Ni2SbTe2 (P63/mmc): calculated and measured properties

Lattice constant a
- calculated, rev-vdW-DF2: 3.92 Å
- calculated, GGA-PBE: 3.938 Å
- expt.: 3.909 Å (diffraction)
- expt.: 3.903 Å (diffraction)

Lattice constant c
- calculated, rev-vdW-DF2: 15.68 Å
- calculated, GGA-PBE: 16.03 Å
- expt.: 15.682 Å (diffraction)
- expt.: 15.634 Å (diffraction)

Volume
- calculated, MACE-MPA-0 (machine-learned potential): 21.84 Å³/atom
- calculated, rVV10: 22.13 Å³/atom
- calculated, GGA-PBE: 21.53 Å³/atom
- calculated, rev-vdW-DF2: 20.86 Å³/atom
- calculated, r²SCAN: 21.73 Å³/atom
- calculated, LDA: 19.97 Å³/atom
- calculated, r²SCAN+rVV10: 20.83 Å³/atom
- expt.: 20.63 Å³/atom (diffraction)
- expt.: 20.75 Å³/atom (diffraction)